- C₁₀H₆Cl₂AuI₄N₂ (P1̄), under biaxial strain of -3% in the (001) plane: r²SCAN+D3(BJ) volume 17.5 Å³/atom
- CoNi₄Cu₃ (P2/m), under biaxial strain of +1% in the (001) plane: DFT (PBEsol) volume 10.9 Å³/atom
- Zr9Pd11 (I4/m), at 16 GPa: DFT (PBEsol) volume 16.4 Å³/atom
- Nb₄Co₅Ni₃ (Pm): SevenNet-0 (machine-learned potential) volume 12.9 Å³/atom
- moganite (SiO2) (C2/c), +1.6% biaxial strain in the (010) plane: BKS (force field) (remark: doubtful) volume 12.4 Å³/atom; vs expt.: unstrained SiO2 (C2/c): volume = 12.67 Å³/atom (298 K, diffraction)
- Hg2CuTi-type Mn₂CoGe, under biaxial strain of -2.25% in the (001) plane: DFT (PBEsol) volume 11.1 Å³/atom
- ordered CoGa₀.₇₅Al₀.₂₅ (R3̄m), at a pressure of 4.5 GPa: PET-MAD-S 1.6 (machine-learned potential) volume 11.1 Å³/atom
- Ni₂CuSn₄ (R3̄m): DFT (PBEsol) volume 18.4 Å³/atom
- Cd₂Zn₄STe₂Se₃ (Cm), under biaxial strain of -1% in the (001) plane: r2SCAN meta-GGA volume 25.7 Å³/atom
- CuHg₂InS₄ (Cm), under biaxial strain of -3.6% in the (100) plane: r2SCAN meta-GGA volume 22.5 Å³/atom
- CuNiO₂ (C2/m): SevenNet-0 (machine-learned potential) volume 10.9 Å³/atom
- NaLuTe₂ (P6₃/mmc): r2SCAN meta-GGA volume 31.3 Å³/atom
- ordered SrCuSn₀.₅Ge₁.₅ (Amm2): r2SCAN meta-GGA volume 21.9 Å³/atom
- YNiIn (P6₃/mmc): r2SCAN meta-GGA volume 20.6 Å³/atom
- ordered Sn₀.₄Ge₀.₆Se (R3̄m): DFT (PBEsol) volume 23.4 Å³/atom
- FrCs₃H₄O₄ (Cm): HSE06 hybrid DFT volume 19.8 Å³/atom
- Co2Sn3 (P-4c2): MACE-MPA-0 (machine-learned potential) volume 18.1 Å³/atom
- C₈H₁₆N₂O₈S₂ (P1̄), at a pressure of 1.5 GPa: rVV10 volume 8.6 Å³/atom; vs expt.: C8H16N2O8S2 (P-1) at ambient pressure: volume = 9.32 Å³/atom (295 K, diffraction)
- SrLaRu2Pb2 (P4mm): PET-OMAD-S (machine-learned potential) volume 25.9 Å³/atom
- NdMg₂La (Fm3̄m): SOGGA (remark: not the ground state) volume 29.1 Å³/atom
- yttrium disulfide (YS₂) (P2₁/c): r2SCAN meta-GGA volume 20.2 Å³/atom
- CsCl-type scandium phosphide: rSCAN volume 17.5 Å³/atom; vs expt.: ScP (Fm-3m): volume = 18.74 Å³/atom (diffraction)
- Mg₃MnO₄ (Pmmm), under biaxial strain of +0.8% in the (010) plane: DFT-LDA volume 9.4 Å³/atom
- Sc₃CoPt₂ (P4/mmm), under biaxial strain of -0.75% in the (001) plane: DFT (PBEsol) volume 16.4 Å³/atom
- In3BSb4 (R-3m), at 6 GPa: r2SCAN meta-GGA (remark: doubtful: it relaxed to a cell whose proportions differ from the given one's by over 8%) volume 23.0 Å³/atom
- cesium tribromide (CsBr₃) (R3̄m): MACE-MPA-0 (machine-learned potential) volume 59.9 Å³/atom
- titanium(III) oxyfluoride (TiOF) (P4₁2₁2): DFT (PBEsol) volume 11.3 Å³/atom
- C16H11N3 (P-1): r²SCAN+D3(BJ) volume 9.5 Å³/atom; vs expt.: volume = 9.89 Å³/atom (293 K, diffraction)
- CeNi (Cmcm): r2SCAN meta-GGA volume 20.1 Å³/atom
- B1 zinc oxide, -1.5% uniaxial strain parallel to [111]: DFT (PBEsol) volume 9.6 Å³/atom; vs expt.: unstrained ZnO (P63mc): volume = 11.80 Å³/atom (diffraction)
- Ca₄FeNi₂C₅ (C2/m), under biaxial strain of -1.5% in the (001) plane: DFT (PBEsol) (remark: not the ground state) volume 15.1 Å³/atom
- Bi₂SbTe₄ (Imma): GFN1-xTB (tight binding) volume 30.6 Å³/atom